Task: estimate the PBEsol bands without spin result for cubic SrVO3 (wavelength: 1064, mass: 1.57).
Answer: band-theory unscreened Drude plasma frequency 3.36 eV, plasma edge from the band structure 1.36 eV, real part of the dielectric function at 1064 nm from the band structure -2.5 and imaginary part of the dielectric function at 1064 nm from the band structure 0.70

Q: What does r2SCAN+rVV10 give for Cl2 F1 P1 S1 (Pnma)?
A: The heat of formation is -1.20 eV per atom.

Task: estimate the r²SCAN result for wurtzite ZnO (P63mc).
Answer: electron density-of-states effective mass 0.20 m₀, hole density-of-states effective mass 2.94 m₀ and static relative permittivity 9.1
Measurements on ZnO (P63mc) find a static permittivity of 8.8 (298 K).

Q: What does linear response in PBEsol with spin-orbit coupling give for Pb (Fm-3m) (mu star: 0.09)?
A: The electron-phonon coupling λ with spin-orbit coupling is 1.57.

Q: What does r²SCAN give for La2 Mn1 Ni1 O6 (Fm-3m)?
A: The site magnetic moment (max.) is 2.63 μ_B, the saturation magnetic polarisation J_s is 0.51 T and the magnetic energy difference ΔE = E_other − E_FM (lowest-energy other order) is 54 meV per magnetic atom.
Measurements on La2 Mn1 Ni1 O6 (B-site ordered monoclinic double perovskite, P21/c) find a saturation moment per atom of 0.425 μB (ceramic, 10 K, SQUID-VSM magnetometry). Measurements on La2 Mn1 Ni1 O6 (double perovskite) find an ordered moment of 3 μB (ceramic, for Mn, neutron diffraction).

Q: What does Independent particles on r2SCAN's bands give for ordered In0.75Ga0.25P (P-43m) (gap: own, wavelength: 589)?
A: The photon energy at which the absorption coefficient reaches 1 μm⁻¹ is 1.29 eV and the independent-particle refractive index in the long-wavelength limit is 3.14.